Computed values

Crystal & Space group & Case & Method & Remark & Result & experiment \\
\hline
Nb & - & Pt substitutional (Pt_Nb), 1 in every 32 substituted & BLYP & doubtful: it includes the strain energy of another functional's geometry & energy of substitution -1.71 eV & - \\
RuIr2Co2 & P-3m1 & (10-10) surface, 4.6 Å film & PBEsol+SOC & - & electron work function 4.81 eV & - \\
rhombohedral YGaSe₂ & R3m, #160 & - & DFT (PBEsol) & - & computed E_g 0.00 eV & - \\
delafossite PdCoO₂ & - & - & TM & - & D(E) averaged from about 0.4 eV below to about 0.4 eV above E_F 0.215 states/eV per atom & - \\
monoclinic AgTeSe₄(110) surface & P2/c, #13 & 7.9 Å thick & HISS & - & computed E_g 0.00 eV & - \\
orthorhombic K₂AgSb & Cmcm, #63 & - & SevenNet-l3i5 (machine-learned potential) & - & atomic volume 35.3 Å^3/atom & K2AgSb (C2221): volume 33.97 Å³/atom (diffraction) \\
tetragonal La₂Au₄InGa₃ & P-4m2, #115 & neutral La self-interstitial (Laᵢ), 30-atom simulation cell & hybrid DFT (HSE06) & - & D(E) averaged from about 0.4 eV below to about 0.4 eV above E_F 0.371 states/eV per atom & - \\
orthorhombic BaAg₂HfSe₄(100) surface & I222, #23 & 10.0 Å thick & SCAN & - & electron affinity 4.82 eV & - \\